Calculated properties

- cyclododecasulfur (S): r2SCAN+D3(BJ) energy relative to the R-3 structure -28.69 meV/atom
- Ir4GeSi3 in Pm, No. 6: PET-OMat-S (machine-learned potential) shear modulus (Hill average) 78.98 GPa, Young's modulus (Hill average) 209.1 GPa
- CdZn3Cr4O12 in Im-3: PBE+U volume 10.2 Å³ per atom
- B2 CsAu, under an applied pressure of 8 GPa: DFT-r2SCAN volume 29.7 Å³ per atom [lab value: CsAu (Pm-3m) at ambient pressure: volume 38.71 Å³/atom (diffraction)]
- Ga2PSb in P-4m2, No. 115: MACE-MPA-0 (machine-learned potential) formation energy -0.25 eV per atom
- W2Mo2S5Se3 in Cm, No. 8: PBE+D3(BJ) (remark: doubtful) mean electron effective mass 0.55 electron masses
- Mg5ZnO6 in P2/m, No. 10: MACE-MPA-0 (machine-learned potential) formation energy -2.60 eV per atom
- BaAu4Sb2 in R-3m, No. 166: DFT-r2SCAN density of states within about 0.2 eV of the Fermi level 0.225 states/eV per atom
- TiSiO4 in F-43m, No. 216: GW (G0W0 from PBE) calculated band gap 7.10 eV
- K3Na3Cu6As4 in Cm, No. 8: PET-OMat-S (machine-learned potential) formation energy -0.28 eV per atom
- VReS4, two-dimensional structure, strained +2% along both in-plane axes: DFT-r2SCAN electron affinity 4.89 eV
- PbBr2 in Cmce, No. 64, +1% equibiaxial strain in (001): PBE0@PBE calculated band gap 3.99 eV [lab value: unstrained PbBr2 (Pnma): band gap 4.23 eV (from exciton spectrum)]
- WMo3Ag2Pt2 in Pmm2, No. 25: DFT-PBEsol volume 15.3 Å³ per atom
- LiNbS3 in R3c: HSE06@PBE calculated band gap 1.77 eV
- MnCoNi2 in Pmmm, No. 47, -4.5% [001] uniaxial strain, lateral dimensions fixed: DFT-PBE density of states within about 0.4 eV of the Fermi level 1.264 states/eV per atom, largest spin moment on one atom 2.924 μB, uniaxial stress, positive in tension -17.82 GPa
- Fe2Co3Pt3 in Fmmm, No. 69: EAM (force field) (remark: without LO-TO splitting) highest zone-center phonon frequency 257 cm⁻¹
- Hg2SSe in P3m1: revPBE+D3(BJ) formation energy -0.14 eV per atom
- HgZn3S3Se in P3m1, No. 156: DFT-r2SCAN lowest optical phonon at the zone centre (negative if imaginary) 23.68 cm⁻¹
- CdZn2Se3 in P3m1, No. 156, [11-20] axis strained uniaxially by +0.5%: Stillinger-Weber (force field) volume 24.4 Å³ per atom
- Fe2RuPd in Pmmm, No. 47: DFT-PBE net magnetic moment 1.19 μB per atom
- InAlAsSb in P3m1, +1% uniaxial strain along [11-20]: DFT-PBEsol (remark: without LO-TO splitting) highest zone-center phonon frequency 292 cm⁻¹
- NaLiO2 in P3m1, No. 156: SevenNet-l3i5 (machine-learned potential) volume 11.0 Å³ per atom
- InFeO3 in R-3c: SevenNet-0 (machine-learned potential) shear modulus (Hill average) 46.30 GPa, Young's modulus (Hill average) 124.5 GPa, elastic constant C11 235.8 GPa, elastic constant C12 162.4 GPa, elastic constant C13 71.57 GPa, elastic constant C33 169.1 GPa
- WMoO4 in P-6m2, No. 187, [1-100] axis strained uniaxially by +1%: DFT (LDA) energy relative to the unstrained cell 1.586 meV/atom, uniaxial stress, positive in tension 4.704 GPa